First-principles data

When BiTeCl in P63mc is calculated with PBE+D3(BJ), the theoretical widest gap near the Fermi level is 1.185 eV and the theoretical gap between filled and empty levels is 1.185 eV. When it is measured, the band gap is 0.7 eV (polar hexagonal layered, optical spectroscopy).
When a neutral S<sub>i</sub> center in RbLuS<sub>2</sub> in R-3m (28-atom simulation cell) is calculated with GGA-PBEsol, the theoretical widest gap near the Fermi level is 2.259 eV and the theoretical gap between filled and empty levels is 2.259 eV. As measured, RbLuS2 (R-3m) has a band gap of 4.0 eV (doped, band edge in photoluminescence excitation).
When La2TaNbO8 in P2 is calculated with HSE06@PBE, the theoretical widest gap near the Fermi level is 5.524 eV and the theoretical gap between filled and empty levels is 5.524 eV.
When a neutral V<sub>O</sub> center in cubic potassium tantalum oxide (40-atom simulation cell) is calculated with GGA-PBEsol, the theoretical widest gap near the Fermi level is 1.901 eV and the theoretical gap between filled and empty levels is 0.000 eV. In the lab, undoped KTaO3 (Pm-3m) shows a band gap of 3.5 eV (powder, diffuse reflectance).
We ran GGA-PBE on a neutral V<sub>B</sub> center in a sheet of boron monophosphide (32-atom simulation cell) (remark: doubtful) and found that its theoretical widest gap near the Fermi level is 0.892 eV.
When a neutral O vacancy (next to 3 Ga) in In2GaAlO6 in P-6m2 (30-atom cell) is calculated with GGA-PBEsol, the theoretical widest gap near the Fermi level is 1.550 eV and the theoretical gap between filled and empty levels is 1.550 eV.
When Te substituting for Se in In2SeS in R3m (1 in 7) is calculated with PBE+D3(BJ), the theoretical widest gap near the Fermi level is 0.447 eV and the theoretical gap between filled and empty levels is 0.447 eV.
When Sc<sub>5</sub>GaN<sub>6</sub> in P-3m1 is calculated with r2SCAN+D3(BJ), the theoretical widest gap near the Fermi level is 0.633 eV and the theoretical gap between filled and empty levels is 0.633 eV.
When a neutral Te<sub>S</sub> center (site 3 of 3) in Bi<sub>2</sub>Sb<sub>2</sub>S<sub>3</sub>Te<sub>3</sub> in Cm (30-atom simulation cell) is calculated with HSE06@PBE, the theoretical widest gap near the Fermi level is 0.573 eV and the theoretical gap between filled and empty levels is 0.573 eV.
When a Pb<sub>Li</sub> center in NaLiNb<sub>2</sub>O<sub>6</sub> in R3 (sublattice concentration 1/4) is calculated with RPBE, the theoretical widest gap near the Fermi level is 2.046 eV and the theoretical gap between filled and empty levels is 0.000 eV.
We ran HSE06@PBE on InGaN<sub>2</sub> in P3m1 and found that its theoretical widest gap near the Fermi level is 1.355 eV and its theoretical gap between filled and empty levels is 1.355 eV. When In0.5Ga0.5N (alloy, wurtzite, P63mc) is measured, the band gap is 1.75 eV (film, 295 K, optical absorption).
We ran HSE06@PBE on a P<sub>N</sub> center (site 5 of 6) in Ga<sub>5</sub>AlN<sub>6</sub> in P3m1 (sublattice concentration 1/24) and found that its theoretical widest gap near the Fermi level is 2.614 eV and its theoretical gap between filled and empty levels is 2.614 eV.
When WMoSe<sub>2</sub>S<sub>2</sub> in P3m1 is calculated with PBEsol0, the theoretical widest gap near the Fermi level is 1.589 eV and the theoretical gap between filled and empty levels is 1.589 eV. Measurements on WMoSe2S2 (alloy, P63/mmc) find an optical gap of 1.74 eV (nanostructure, UV-Vis absorbance).
When In<sub>3</sub>Al<sub>2</sub>P<sub>5</sub> in Imm2 is calculated with HSE06@PBE, the theoretical widest gap near the Fermi level is 1.911 eV and the theoretical gap between filled and empty levels is 1.911 eV. As measured, In3Al2P5 (alloy, P63mc) has a band gap of 2.23 eV (nanostructure, 300 K, photoluminescence).
When an O<sub>N</sub> center (next to 6 Sc) in Sc<sub>5</sub>AlN<sub>6</sub> in C2/m (sublattice concentration 1/12) is calculated with GGA-PBEsol, the theoretical widest gap near the Fermi level is 0.268 eV and the theoretical gap between filled and empty levels is 0.000 eV.
We ran HSE06@PBE on a Se<sub>I</sub> center (4-fold site) in RbPb<sub>2</sub>I<sub>5</sub> in I4/mcm (Se doping level: 10%) and found that its theoretical widest gap near the Fermi level is 1.782 eV, its theoretical gap between filled and empty levels is 0.993 eV, its net spin moment of the cell is 1 μB and its largest spin moment on one atom is 0.319 μB.
When a Si<sub>P</sub> center in CaZn<sub>2</sub>P<sub>2</sub> in C2/m (12.5% Si doping, +1.5% biaxial strain in the (11-20) plane) is calculated with PBE+D3, the theoretical widest gap near the Fermi level is 0.375 eV and the theoretical gap between filled and empty levels is 0.000 eV.
When Bi<sub>4</sub>I<sub>3</sub>Br in Cm is calculated with r2SCAN+rVV10, the theoretical widest gap near the Fermi level is 0.860 eV and the theoretical gap between filled and empty levels is 0.860 eV.
We ran PBE+D3(BJ) on an As<sub>Te</sub> center (site 1 of 4) in Ga<sub>3</sub>Te<sub>2</sub>Se in Cm (As doping level: 8.33%) and found that its theoretical widest gap near the Fermi level is 0.620 eV and its theoretical gap between filled and empty levels is 0.000 eV. When Ga3Te2Se (alloy, C2/m) is measured, the band gap is 1.78 eV (nanostructure, room-temperature photoluminescence).
We ran PBEsol0 on a P<sub>S</sub> center in Li<sub>4</sub>SSe in R-3m (sublattice concentration 1/4) and found that its theoretical widest gap near the Fermi level is 2.047 eV, its theoretical gap between filled and empty levels is 0.000 eV, its net spin moment of the cell is 1 μB and its largest spin moment on one atom is 0.318 μB.
We ran r2SCAN+D3(BJ)-ATM on Bi<sub>2</sub>Sb<sub>2</sub>STe<sub>5</sub> in Pm and found that its theoretical widest gap near the Fermi level is 0.675 eV and its theoretical gap between filled and empty levels is 0.675 eV.
We ran GGA-PBEsol on Al substituting for Cd in CaCd2P2 in P-3m1 (1 in 12) and found that its theoretical widest gap near the Fermi level is 0.643 eV and its theoretical gap between filled and empty levels is 0.000 eV. In experiments on undoped CaCd2P2 (P-3m1), the band gap is 1.58 eV (powder, photoluminescence).
When a neutral V<sub>S</sub> center (site 2 of 2) in nickel hexathiohypodiphosphate in C2/m (30-atom simulation cell) is calculated with rVV10, the theoretical widest gap near the Fermi level is 0.291 eV and the theoretical gap between filled and empty levels is 0.084 eV. Experimentally, undoped NiPS3 (monoclinic, C2/m) has an optical gap of 1.6 eV.
When ScAlO3 in R3c is calculated with GGA-PBEsol, the theoretical widest gap near the Fermi level is 4.757 eV and the theoretical gap between filled and empty levels is 4.757 eV.
We ran HSE06@PBE on a neutral C<sub>Si</sub> center (site 2 of 3) in 6H-carborundum (48-atom simulation cell) and found that its theoretical widest gap near the Fermi level is 2.788 eV and its theoretical gap between filled and empty levels is 2.788 eV. In experiments on undoped SiC (6H, P63mc), the band gap is 3.03 eV (300 K).
When spinel zinc indate in Fd-3m is calculated with GGA-PBE, the theoretical widest gap near the Fermi level is 1.126 eV and the theoretical gap between filled and empty levels is 1.126 eV.
When a neutral Si<sub>Ge</sub> center in GeSi<sub>2</sub>O<sub>6</sub> in C2 (36-atom simulation cell) is calculated with HSE06@PBE, the theoretical widest gap near the Fermi level is 6.645 eV and the theoretical gap between filled and empty levels is 6.645 eV.
We ran GGA-PBEsol on Ga<sub>3</sub>AlP<sub>4</sub> in P3m1 and found that its theoretical widest gap near the Fermi level is 1.354 eV and its theoretical gap between filled and empty levels is 1.354 eV.
When Cd substituting for Na in NaSi2N3 in Cmc21 (16.7% Cd) is calculated with mBJ, the theoretical widest gap near the Fermi level is 3.382 eV and the theoretical gap between filled and empty levels is 0.494 eV.
When a neutral V<sub>Si</sub> center (site 2 of 2) in GeSi<sub>5</sub>N<sub>8</sub> in I-4 (28-atom simulation cell) is calculated with DFT-LDA, the theoretical widest gap near the Fermi level is 2.333 eV and the theoretical gap between filled and empty levels is 0.000 eV.
We ran HSE06@PBE on a neutral V<sub>N</sub> center in wurtzite boron nitride (48-atom simulation cell) and found that its theoretical widest gap near the Fermi level is 3.635 eV, its theoretical gap between filled and empty levels is 1.288 eV, its net spin moment of the cell is 1 μB and its largest spin moment on one atom is 0.154 μB. In experiments on undoped BN (hexagonal, P63/mmc), the band gap is 6.4 eV (approximate).
We ran r2SCANh on Cs2PtIBr3 in Amm2 and found that its theoretical widest gap near the Fermi level is 2.611 eV and its theoretical gap between filled and empty levels is 2.611 eV.